DFT results

At the r2SCAN meta-GGA level, a two-dimensional structure of InSbSeTe$_2$ (in-plane ε$_{xx}$ = ε$_{yy}$ = +6%) (remark: without LO-TO splitting) shows a highest optical phonon frequency at Γ of 153 cm^-1.
At the DFT (PBE) level, FePtNi6 [Pmm2] (+2% biaxial strain in the (010) plane) shows a N(E) within ~0.2 eV of E$_F$ of 1.277 states/eV per atom, a near-E$_F$ spin polarization of -71.81 % and a max. atomic spin moment m$_s$ of 2.942 μB.
According to DFT (PBE), BaSnZr$_2$O$_6$ [Pmm2, No. 25] (remark: doubtful) has a directionally averaged hole effective mass (harmonic mean) of 2.801 m₀.
According to MACE-MPA-0 (machine-learned potential), GeScInTe$_4$ [I-4m2, No. 119] (remark: without LO-TO splitting) has a highest optical phonon frequency at Γ of 198 cm^-1.
At the PET-OMat-S (machine-learned potential) level, TaVWN$_3$ [Amm2, No. 38] (uniaxial ε_[001] = +2.4%, ε$_⊥$ = 0) shows an E$_{strained}$ − E$_{unstrained}$ of 10.95 meV per atom and a uniaxial stress σ (positive in tension) of 13.99 GPa.
At the DFT-LDA level, AgAuSb [P4/nmm, No. 129] shows a volumetric mass density of 10.89 g/cc, a mean nearest-neighbour (NN) spacing of 2.763 angstrom, a cell length a of 4.616 angstrom, a lattice parameter c of 6.107 angstrom and a mean distance d$_{avg}$ of the 6 nearest atoms from the Ag site of 2.871 angstrom.
According to MACE-MPA-0 (machine-learned potential), KAuC$_2$N$_2$ [R-3, No. 148] has a mean atomic volume of 23.5 Å^3/atom. Experimentally, it has a volume of 22.41 Å³/atom (diffraction).
At the DFT (PBE) level, InBiO$_2$ [P4mm, No. 99] shows a mean atomic volume of 19.3 Å^3/atom.